PBEsol predicts that In<sub>2</sub>GaSb<sub>3</sub> (indium gallium antimonide) (space group Imm2, No. 44) has an E<sub>form</sub> of -0.08 eV per atom.
PBEsol predicts that the Ag-Pd-Cu-Sn compound Ag<sub>4</sub>PdCuSn<sub>2</sub> (space group Pm, No. 6) has a shortest Sn nearest-neighbour distance of 2.807 Å and a maximum first-shell bond length around tin of 3.014 Å.
PET-OMat-S+D3(BJ) (machine-learned potential) gives Ag<sub>2</sub>K<sub>2</sub>SeTe (space group P4mm, No. 99) (+2.4% axial strain in the [001] direction) (remark: without LO-TO splitting) a top zone-centre optical mode of 147 cm-1.
GFN1-xTB (tight binding) gives SiGe (space group P3m1) (at 2 GPa) a volume per atom of 22.5 Å3/atom.
PBE predicts that BaSrHf2O6 (space group Fm-3m) (-1% biaxial strain in the (111) plane) has a volume per atom of 14.5 Å3/atom.
PBE predicts that HfZrO4 (space group P-4m2) (+3% uniaxial strain along [001]) (remark: doubtful) has a m<sub>h</sub>* (harmonic average over directions) of 1.317 m_0.
r2SCAN+D3(BJ)-ATM+SOC gives a two-dimensional structure of CaHCl a calculated bandgap of 4.39 eV.
PET-MAD-S 1.6 (machine-learned potential) predicts that B<sub>2</sub>NP (space group R3m, No. 160) has a wavenumber of the lowest-lying optical phonon at the Brillouin zone centre (negative if imaginary) of 309.2 cm-1.
vdW-DF2 predicts that MgZnAl<sub>4</sub>O<sub>8</sub> (magnesium zinc aluminum oxide) (space group F-43m, No. 216) (biaxial ε<sub>∥</sub> = +2.4%, (001) plane) has a calculated minimum direct band gap of 4.405 eV.
PBEsol gives PdSeS (space group P2<sub>1</sub>/c, No. 14) (shear strain of +2.25% between the [010] and [100] directions) a calculated bandgap of 0.00 eV. As measured, unstrained PdSeS (alloy, Pbca) has a band gap of 0.65 eV.
PET-OMat-S+D3(BJ) (machine-learned potential) predicts that BiSbTe3 (space group C2/m) has an E<sub>form</sub> of -0.17 eV per atom.
GFN1-xTB (tight binding) predicts that WSSe (space group R3m, No. 160) (P = 3 GPa) has a volume per atom of 16.9 Å3/atom.
LDA (VWN) predicts that Mg2ZnO3 (space group P-3m1) has a m<sub>e</sub>* of 0.31 m_0.
GW (G₀W₀@PBE) gives wurtzite AlSb (space group P63mc) a calculated minimum direct band gap of 1.638 eV. When AlSb (phase not stated) is measured, the smallest direct gap is 2.2 eV (77 K).
PBE predicts that HfTiGe<sub>2</sub>Si<sub>2</sub> (space group C2, No. 5) has a calculated bandgap of 0.00 eV.
r2SCAN predicts that Ti<sub>2</sub>MoPtSi<sub>4</sub> (titanium molybdenum platinum silicide) (space group Pm, No. 6) has an E<sub>form</sub> of -0.46 eV per atom.